Simulation summary

[MACE-MPA-0 (machine-learned potential)] LiBiSe2 (lithium bismuth selenide) in R3m (remark: doubtful: it relaxed to a cell whose proportions differ from the given one's by over 8%): E_form = -0.6 eV atom⁻¹
[LAK] Ge1 Hf2 O8 Si1 in Imm2: E_form = -3.0 eV atom⁻¹
[LDA] ordered ZnSe0.25Te0.75 in Pm (remark: doubtful: it includes the strain energy of another functional's geometry): E_form = -0.4 eV atom⁻¹
[GGA-PBE] As5 Hf5 O2 in C2/m: E_form = -1.3 eV atom⁻¹
[r2SCAN+rVV10] CoAl3 intermetallic in P4/mmm: E_form = -0.2 eV atom⁻¹; vs experiment: CoAl3 (phase not stated): formation enthalpy = -36.4 kcal/mol (298 K)
[PET-OMat-S (machine-learned potential)] Mn2Co2N in Cmmm: E_form = -0.1 eV atom⁻¹
[r²SCAN] AlN (aluminum nitride) in P63/mmc, NiAs-type input structure: E_form = -1.3 eV atom⁻¹; vs experiment: AlN (P63mc): formation enthalpy = -76.1 kcal/mol (298 K, dissociation pressure)
[AM05] YTaO4 (yttrium tantalum oxide) in C2/m: E_form = -3.3 eV atom⁻¹; vs experiment: YTaO4 (M' monoclinic, P2/c): formation enthalpy = -2067 kJ/mol (powder, 298 K, oxide melt solution calorimetry with literature oxide enthalpies)
[r2SCAN+rVV10] Ti4RuNi3Si4 in Pm (remark: doubtful: it includes the strain energy of another functional's geometry): E_form = -0.9 eV atom⁻¹
[PET-OMat-S (machine-learned potential)] Cd1 Ni1 Se1 Te1 in R3m: E_form = -0.1 eV atom⁻¹
[GGA-PBE] AgIn2 intermetallic in I4/mmm, relaxed from Fmmm: E_form = 0.0 eV atom⁻¹
[WC] YPtMg intermetallic in P-62m: E_form = -0.9 eV atom⁻¹